Computed values

## Bi3S6Sc (R-3)
hybrid DFT (HSE06) results
magnetic moment: 0.00 μB per atom

## S4Sn3Sr (Pm)
PBEsol, with the gap widened to HSE06's results
high-frequency dielectric constant with the band gap corrected to the HSE06 value: 10.9
ε_static (Eg widened to the HSE06 value): 30.8

## Be2GeP4Sn (I-4)
r2SCAN's bands fitted to HSE06's (with spin-orbit coupling) results
band gap used in the calculation (HSE06 with spin-orbit coupling): 1.59 eV

## CuGa5S8 (P-42m)
DFT (r2SCAN) results
compression modulus: 53 GPa

## Hf3O12Ra4Ti (P4/mmm)
r2SCAN with the gap of HSE06, with independent particles results
optical constant k of the film at 532 nm: 0.00
n (film, λ = 532 nm): 2.17

## L12 Ga3Sc
DFT (r2SCAN) results
theoretical energy band gap: 0.00 eV
expt.: band gap 0 eV (a metal, no gap)

## NiTi2 (Fd-3m), (311) face
DFT (r2SCAN) results
E_surf: 2.21 J/m2

## Ba2MnS3 (Pnma), temperature: 300, mass of: S, mass: 127.6
Boltzmann equation in r2SCAN+rVV10, with S's mass set to 127.6 results
mean relative phonon linewidth at 300 K (BTE, r2SCAN, one element's mass changed): 1.07 %
wave-like tunneling fraction of the lattice thermal conductivity at 300 K from the Boltzmann transport equation in r2SCAN with the mass of one element altered: 6.77 %
4-phonon to total scattering rate ratio τ_4ph⁻¹/τ_tot⁻¹ for heat-carrying modes with one element's mass rescaled (phonon BTE, r2SCAN, 300 K): 7.7 %
mean free path above which phonons carry half of the heat at 300 K (Boltzmann transport equation, r²SCAN, altered mass for one element): 19.4 nm

## C2RhTi3 (P63/mmc)
DFT (r2SCAN) results
enthalpy of formation: -0.90 eV per atom

## ordered HgSe0.75S0.25 (Pmn21)
Boltzmann equation in r2SCAN+rVV10 results
mean phonon Γ/ω (r2SCAN+vdW, 300 K): 25.5 %

## Cd2CuGaTe4 (I-42m)
DFT (r2SCAN) results
maximum directional lattice thermal conductivity at 300 K from the Boltzmann transport equation with r2SCAN: 4.46 W/m·K
r2SCAN isotope effect P = (κ_pure − κ_nat)/κ_nat on the lattice thermal conductivity at 300 K: 1.31 %

## Mo3Si4 (I4/mmm)
DFT (r2SCAN) results
enthalpy of formation: -0.20 eV per atom

## C3O2Zr6 (C2/m)
DFT (r2SCAN) results
intraband plasma energy at the r2SCAN level: 3.46 eV
r2SCAN resistivity of a square wire of width 8 nm at 300 K: 39.5 micro-ohm cm
electrical resistivity due to phonon scattering at 77 K, calculated with Ziman's formula and the r2SCAN functional: 2.44 micro-ohm cm
r2SCAN Drude scattering time τ at 300 K: 13.5 fs
phonon-limited TCR at 300 K: 0.439 % per K
maximum-to-minimum directional resistivity ratio from the r²SCAN functional: 1.90

## antimony trichloride difluoride (I-4)
HSE06 with spin-orbit coupling where it matters, over all directions results
electron band mass: 0.78 m0

## chalcopyrite magnesium silicon phosphide
evGW0 results
theoretical energy band gap: 2.40 eV
expt.: band gap 2.34 eV (chalcopyrite, UV-vis-NIR transmittance)

## In4IrLa (Cmcm)
r2SCAN+rVV10, from the optical spectrum results
free-carrier plasma energy: 4.25 eV

## Sc2Se4Zn spinel, (310) face
DFT (r2SCAN) results
E_surf: 0.64 J/m2

## AlAsSZn (R3m)
evGW0 results
theoretical energy band gap: 2.80 eV

## Bi2GeO5 (Cmc21)
HSE06 with spin-orbit coupling where it matters, at 300 K results
m*_DOS,e (HSE06): 0.60 m0

## CdRb2SnTe4 (I-42m)
DFT (r2SCAN) results
V/N: 37.4 Å³ per atom

## Cs2HgAsBr6 (Fm-3m), (110) surface
r2SCAN+rVV10 results
E_surf: 0.19 J/m2

## BrCdS2Sb (C2/m), temperature: 300
DFT (PBEsol) results
c-axis lattice thermal conductivity at 300 K (BTE, PBEsol): 0.57 W/m·K

## Ga2MgZr (P4/mmm), (311) face
DFT (r2SCAN) results
E_surf: 1.32 J/m2

## La3SbN2 (P21/m)
DFT (r2SCAN) results
magnetic moment: 0.00 μB per atom

## Mn5Co2 (R-3m)
Meep, on r2SCAN results
dense-line contrast of the mask: 93.7 %
mask-induced best-focus difference between two pitches: 11.9 nm

## In8NiSc2 (P4/mmm)
r2SCAN, quasi-harmonic to first order results
r²SCAN orientation-averaged coefficient of linear thermal expansion at 300 K: 18.0 10⁻⁶/K
average Grüneisen parameter at 300 K (r2SCAN): 2.01
isochoric temperature derivative of pressure at 300 K from r2SCAN: 3.75 MPa/K

## In2SbAs (I-42d)
r2SCAN+rVV10 results
remark: without scattering by electrons
r2SCAN phonon thermal conductivity in the a direction at 300 K from Boltzmann transport theory: 12.74 W/m·K
lattice thermal conductivity along the b axis at 300 K (BTE, r2SCAN): 12.74 W/m·K
lattice thermal conductivity along the c axis at 300 K (BTE, r2SCAN): 12.05 W/m·K
Tr(κL)/3 of the isotopically pure material at 300 K (BTE, r2SCAN functional): 12.53 W/m·K
maximum directional lattice thermal conductivity at 300 K from the Boltzmann transport equation with r2SCAN: 12.74 W/m·K

## BeCu2S4Sn (I-4), temperature: 300
Boltzmann equation in r2SCAN+rVV10 results
average κL at 300 K (BTE, r2SCAN): 7.62 W/m·K
worst-direction phonon thermal conductivity kph at 300 K (Boltzmann transport, r2SCAN): 7.46 W/m·K
r2SCAN Boltzmann-transport lattice thermal conductivity anisotropy (highest/lowest direction) at 300 K: 1.03
mean phonon Γ/ω (r2SCAN+vdW, 300 K): 2.2 %

## C2SiZr4 (Cmcm)
DFT (r2SCAN) results
enthalpy of formation: -0.89 eV per atom

## AcAlO3 (Pm-3m), (211) face
DFT (r2SCAN) results
E_surf: 1.55 J/m2

## Ba2O4Pa (Pbam), (111) face
DFT (r2SCAN) results
E_surf: 0.62 J/m2

## hcp magnesium metal (P63/mmc), (10-11) face
DFT (r2SCAN) results
E_surf: 0.71 J/m2
expt.: Mg (P63/mmc): mean surface energy 0.79 J/m²